CaNi2Zn3 (space group P6/mmm) by r²SCAN → cell length a 8.893 Å, lattice constant c 4.041 Å [experimental value: a = 8.981, c = 4.066 Å (single crystal, 298 K, single-crystal X-ray diffraction)]
Er-substituted wurtzite GaN (25% cation-site substitution), stress-free, one quasi-random Ga36Er12N48 cell by HSE06 (remark: not checked against measurements) → cell length a 3.341 Å, c 5.273 Å